First-principles data

Within PET-OMAD-S (machine-learned potential), SrAg2SeTe [P3m1, No. 156] (+1.5% equibiaxial strain in (10-10)) is found to have an energy relative to the unstrained structure of 2.545 meV per atom and a half-trace of the in-plane stress tensor (compression negative) of 1.047 GPa.
Within WC, LiMnSb [P4/nmm, No. 129] (remark: not the ground state) is found to have a magnetic moment of 1.34 μB/atom.
Within rVV10, C10H24P2O4 [C2/m, No. 12] is found to have an enthalpy of formation of -0.34 eV atom⁻¹.
Within MACE-MPA-0 (machine-learned potential), Mn2SSe [I41/amd] (remark: not the ground state) is found to have an elastic constant C44 of 24.52 GPa, a Poisson's ratio (Voigt–Reuss–Hill average) of 0.263, a polycrystalline longitudinal sound velocity of 4.348 km/s, an isotropic aggregate VS of 2.467 km/s and a Debye temperature ΘD from the average sound velocity of 307.9 K.
FeCo2Ge [P4/mmm] (+0.8% biaxial strain in the (001) plane) was studied in MACE-MPA-0 (machine-learned potential), where its atomic volume equals 11.8 Å3/atom.
Within PBEsol+DMFT, Nd2NiO4 [I4/mmm, No. 139] is found to have a maximum long-time d-shell magnetic moment in the paramagnetic phase of 1.797 μB and a largest instantaneous d-shell magnetic moment of 1.858 μB.
Within HSE06, Ag2HfSO6 [Fm-3m, No. 225] is found to have an atomic volume of 10.4 Å3/atom.
As measured, C30H36Br2N2O4 (P-1) has a = 4.681, b = 8.334, c = 18.206 Å (153 K, X-ray diffraction, on the paper's own axes). Within r2SCAN+D3(BJ), C30H36Br2N2O4 [P-1, No. 2] (external pressure of 1.5 GPa) (remark: doubtful: two programs disagree under rVV10) is found to have a unit-cell parameter a of 4.033 Å, a unit-cell parameter b of 8.332 Å and a lattice parameter c of 18.36 Å.